DFT results

Formula, Symmetry, System, Functional, V/N [Å3/atom], experimental value
scandium aluminum nitride (Sc5Al2N7), R-3m, -, PBE, 10.7, -
B2 TiZn, Pm-3m, Pmma before structural optimization, PBE, 15.6, -
TaMoIr3Co3 intermetallic, Pm, -, MACE-MPA-0 (machine-learned potential), 13.5, -
ordered Hf0.25Ti0.75O2, C222, +4.5% equibiaxial strain in (010), PBEsol, 12.4, -
Ge1 Sc4 Te7, P-3m1, +0.8% equibiaxial strain in (0001), vdW-DF-cx, 29.4, -
GeNbCSn, Pmm2, -, optB88-vdW, 21.3, -
B1 In1 Sb2, R3m, -, optB88-vdW, 27.5, -
Al1 Ga1 N1 P1, Pmm2, -, MACE-MPA-0 (machine-learned potential), 15.3, -
titanium platinum nickel germanide (Ti2PtNiGe2), P-4m2, -, PBEsol, 16.0, -
CoAgAl2 intermetallic, P4/mmm, uniaxial strain ∥ [001]: +1%, r²SCAN, 13.8, -
rock-salt YN, Fm-3m, -1.5% uniaxial strain along [110], MACE-MPA-0 (machine-learned potential), 14.7, unstrained YN (Fm-3m): volume = 14.65 Å³/atom (diffraction)
Li2 O6 Sb1 Ta1, P4/m, -, PET-OMAD-S (machine-learned potential), 11.3, -